Within PET-OMAD-S (machine-learned potential), TiTaSi₂ (space group P6̄m2) (-2.4% biaxial strain in the (010) plane) is found to have a volume of 15.1 Å³/atom.

Within LDA, FeIr₂Sn₃ (space group Cmmm) is found to have a net magnetic moment of 0.26 μB/atom.

A 2D form of SnTe (-1.5% uniaxial strain in its plane, at right angles to a shortest lattice vector) was studied in PBE (remark: doubtful: the k-points may have missed a band edge, or a crossing of bands), where its calculated band gap equals 0.54 eV.

Within rSCAN, Ba2ZrSnO6 (space group P4/mmm) (-0.5% uniaxial strain along [100]) is found to have a mean electron effective mass of 0.33 m_e.

Within optB88-vdW, ordered Zr₀.₅Ti₀.₅O₂ (space group Cmmm) (-2.4% biaxial strain in the (100) plane, other dimensions held) is found to have an energy relative to the unstrained cell of 24.96 meV/atom and a mean in-plane stress, positive in tension of -14.98 GPa.

Within rev-vdW-DF2, GeBiSbTe₄ (space group R3m) (-1.5% biaxial strain in the (0001) plane) (remark: doubtful: the gap is so narrow that the bands may be inverted) is found to have a mean electron effective mass of 0.12 m_e.

LiCa₂BiO₄ (space group P4/mmm) was studied in PBE, where its formation energy equals -1.72 eV/atom.

ordered AlP₀.₅As₀.₅ (space group P4̄m2) (+1% uniaxial strain along [110]) was studied in GFN1-xTB (tight binding), where its volume equals 21.6 Å³/atom.

Hf₂ZrS₆ (space group P3̄m1) (+0.75% uniaxial strain along [1-100]) was studied in r2SCAN+D3(BJ), where its calculated smallest direct gap equals 1.771 eV.

Al4TeSeS2 (space group P3m1) was studied in r2SCAN+D3(BJ), where its calculated band gap equals 0.84 eV.

MgCdZnS₃ (space group P3m1) (+2.4% biaxial strain in the (0001) plane, other dimensions held) was studied in HSE06@PBE, where its calculated smallest direct gap equals 2.451 eV.

Within PBE+D3(BJ), SnSSe (space group P6₃mc) (+1.6% biaxial strain in the (0001) plane, other dimensions held) is found to have a calculated smallest direct gap of 0.938 eV.

cubic perovskite CsGeCl₃ was studied in AM05, where its mean electron effective mass equals 0.16 m_e.

c-BN (at 6 GPa) was studied in GW (G0W0@PBE) (remark: doubtful: the pseudopotential, basis or grid may have caused an error), where its calculated smallest direct gap equals 10.95 eV. As measured, BN (hexagonal (h-BN), P63/mmc) has a smallest direct gap of 6.45 eV (film, doped, 300 K, photocurrent excitation spectroscopy).

Within PBE, Ta3NbO10 (space group Pm) (+0.5% uniaxial strain along [010]) is found to have a lattice constant a of 3.865 Å, a lattice constant b of 3.906 Å, a lattice constant c of 13.15 Å, a density of 6.655 g/cm³, a mean distance to the nearest neighbour of 1.945 Å and a shortest distance from Nb to its first shell of neighbours of 1.894 Å.

Cs₅NaSe₃ (space group P6̄2m) was studied in PBE, where its volume equals 48.1 Å³/atom.

Within HSE06, VO2 (space group Pnma) is found to have a net magnetic moment of 0.33 μB/atom.

Within rev-vdW-DF2, La₂GeCl₂ (space group R3̄m) is found to have an elastic constant C33 of 25.15 GPa, an elastic constant C44 of 10.57 GPa and a Poisson's ratio (Hill average) of 0.257.

In₂GaNAs₂ (space group Imm2) was studied in SevenNet-0 (machine-learned potential), where its volume equals 22.5 Å³/atom.

Within HSE06, KNbO3 (space group P4mm) (-2.25% uniaxial strain along [110], other dimensions held) is found to have a calculated smallest direct gap of 3.841 eV.

Within PBEsol, Fe2PtNi (space group Pmmm) (+2% biaxial strain in the (001) plane) is found to have a net magnetic moment of 1.62 μB/atom.

ordered Cd₀.₅Zn₀.₅Se (space group P3m1) was studied in PBEsol, where its density equals 5.552 g/cm³, its mean distance to the nearest neighbour equals 2.490 Å, its lattice constant a equals 4.122 Å, its lattice constant c equals 6.825 Å and its shortest distance from Cd to another atom equals 2.592 Å.

Within PBE, Ge₂N₂O (space group Cmc2₁) (+2% biaxial strain in the (001) plane) is found to have a volume of 14.9 Å³/atom. Measurements on unstrained Ge2N2O (Cmc21) find a volume of 13.68 Å³/atom (diffraction).

Within r2SCAN, a 2D form of GeSe (+1.5% biaxial strain in its plane) is found to have an ionization energy of 4.47 eV.

LaPb₂NbO₆ (space group Amm2) was studied in MACE-MPA-0 (machine-learned potential), where its volume equals 18.7 Å³/atom.

TaMoS₂Se₂ (space group P6̄m2) (-2.4% biaxial strain in the (0001) plane) was studied in PBE+D3(BJ), where its density of states within about 0.2 eV of the Fermi level equals 0.450 states/eV per atom, its energy relative to the unstrained cell equals 17.54 meV/atom and its mean in-plane stress, positive in tension equals -6.245 GPa.

Within revPBE, W3GaN (space group Pm-3m) is found to have a calculated band gap of 0.00 eV.

Within PBEsol+D3(BJ)-ATM, InGaS2 (space group P-6m2) (on the lattice of InGaSe2) is found to have a calculated band gap of 0.60 eV.

TaNbC2 (space group C2) was studied in PBEsol, where its formation energy equals -0.66 eV/atom.

Ta₂VN₃ (space group P6̄2m) was studied in PBE, where its volume equals 10.8 Å³/atom.

ordered NiSi₀.₂₅Ge₀.₇₅ (space group Pm) (+2.4% biaxial strain in the (010) plane) was studied in CHGNet 0.3.0 (machine-learned potential), where its energy relative to the unstrained cell equals 3.532 meV/atom and its mean in-plane stress, positive in tension equals 1.706 GPa.

TaWN2 (space group Pmm2) was studied in PBEsol (remark: without LO-TO splitting), where its highest zone-center phonon frequency equals 602 cm-1.